DFT results

According to r2SCAN+U, rubidium nickel oxide (RbNiO2) (Pna2_1, No. 33) has a largest site-resolved magnetic moment of 1.79 μB, a saturation magnetisation μ_0M_s of 0.00 T and an energy advantage of parallel spin alignment over the best alternative arrangement of -223 meV per magnetic atom. At the r2SCAN+U level, Ce3U2O8N2 (C2/m) (remark: the magnetic order is undecided) shows a largest site-resolved magnetic moment of 0.85 μB and an absolute DOS spin polarization at E_F of 100 %. At the r2SCAN+U+rVV10 level, Fe2OCl4 (Cmc2_1, No. 36) shows a largest site-resolved magnetic moment of 3.55 μB, a saturation magnetisation μ_0M_s of 0.00 T and an energy advantage of parallel spin alignment over the best alternative arrangement of -271 meV per magnetic atom. At the DFT-PBE level, tavorite-type Fe(SO4)F (C2/c, No. 15) shows a largest site-resolved magnetic moment of 3.79 μB, a saturation magnetisation μ_0M_s of 0.00 T and an energy advantage of parallel spin alignment over the best alternative arrangement of -122 meV per magnetic atom. When it is measured, the ordered moment is 4.32 μB (for Fe, 2 K, neutron powder diffraction). At the r2SCAN+U level, Cs3NiO2(O2)2 (P-1) (remark: the magnetic order is undecided) shows a largest site-resolved magnetic moment of 0.81 μB, a saturation magnetisation μ_0M_s of 0.15 T and an energy advantage of parallel spin alignment over the best alternative arrangement of 1 meV per magnetic atom. At the DFT-r2SCAN level, HfFe5 (F-43m) shows a largest site-resolved magnetic moment of 3.10 μB, a saturation magnetisation μ_0M_s of 1.71 T, an absolute DOS spin polarization at E_F of 34 % and an energy advantage of parallel spin alignment over the best alternative arrangement of 185 meV per magnetic atom. According to r2SCAN+U, Li2Mn2(SO4)3 (Cm) has a largest site-resolved magnetic moment of 4.25 μB, a saturation magnetisation μ_0M_s of 0.00 T and an energy advantage of parallel spin alignment over the best alternative arrangement of -3 meV per magnetic atom. At the r2SCAN+rVV10 level, scandium chromium nitride (ScCrN2) (C2/m, No. 12) shows a largest site-resolved magnetic moment of 2.35 μB, a saturation magnetisation μ_0M_s of 0.00 T and an energy advantage of parallel spin alignment over the best alternative arrangement of -131 meV per magnetic atom. At the DFT-r2SCAN level, the Ce-Zn-Al compound CeZn6Al3 (Cmmm, No. 65) shows a largest site-resolved magnetic moment of 0.94 μB and an absolute DOS spin polarization at E_F of 0.0 %. At the r2SCAN+U level, FeNF3 (I41md) shows a largest site-resolved magnetic moment of 4.09 μB, a saturation magnetisation μ_0M_s of 0.00 T and an energy advantage of parallel spin alignment over the best alternative arrangement of -85.1 meV per magnetic atom. According to DFT-PBE, barium iron oxide (BaFe2O4) (C2, No. 5) has a largest site-resolved magnetic moment of 3.17 μB, a saturation magnetisation μ_0M_s of 0.00 T and an energy advantage of parallel spin alignment over the best alternative arrangement of -659 meV per magnetic atom. When BaFe2O4 (gamma, stuffed tridymite, orthorhombic Cmc2_1, Cmc21) is measured, the ordered moment is 3.74 μB (for Fe, 300 K, neutron powder diffraction). According to DFT-PBE, the Gd-Ni compound Gd3Ni2 (Pnma, No. 62) has a largest site-resolved magnetic moment of 6.96 μB, a saturation magnetisation μ_0M_s of 0.00 T, an absolute DOS spin polarization at E_F of 0.0 % and an energy advantage of parallel spin alignment over the best alternative arrangement of -8 meV per magnetic atom. In experiments on Gd3Ni2 (C2/m), the net moment is 4.2 μB/atom (at 5 K, by magnetisation, on a polycrystal). At the DFT-r2SCAN level, uranium oxide (UO2) (Fm-3m, No. 225) shows a largest site-resolved magnetic moment of 1.66 μB, a saturation magnetisation μ_0M_s of 0.00 T and an energy advantage of parallel spin alignment over the best alternative arrangement of -8 meV per magnetic atom. In the lab, UO2 (Fm-3m) shows an ordered moment of 1.8 μB (fluorite, for U, 0 K). According to DFT-r2SCAN, zirconium chromium phosphide (ZrCrP) (I4/mmm, No. 139) has a largest site-resolved magnetic moment of 2.52 μB, a saturation magnetisation μ_0M_s of 0.00 T, an absolute DOS spin polarization at E_F of 0.0 % and an energy advantage of parallel spin alignment over the best alternative arrangement of -245.8 meV per magnetic atom. According to DFT-r2SCAN, BaAgNpN3 (Cmcm) has a largest site-resolved magnetic moment of 1.27 μB, a saturation magnetisation μ_0M_s of 0.00 T and an energy advantage of parallel spin alignment over the best alternative arrangement of -20 meV per magnetic atom. At the DFT-r2SCAN level, sodium neptunium fluoride (Na2NpF6) (P321, No. 150) shows a largest site-resolved magnetic moment of 2.58 μB, a saturation magnetisation μ_0M_s of 0.00 T and an energy advantage of parallel spin alignment over the best alternative arrangement of -1 meV per magnetic atom.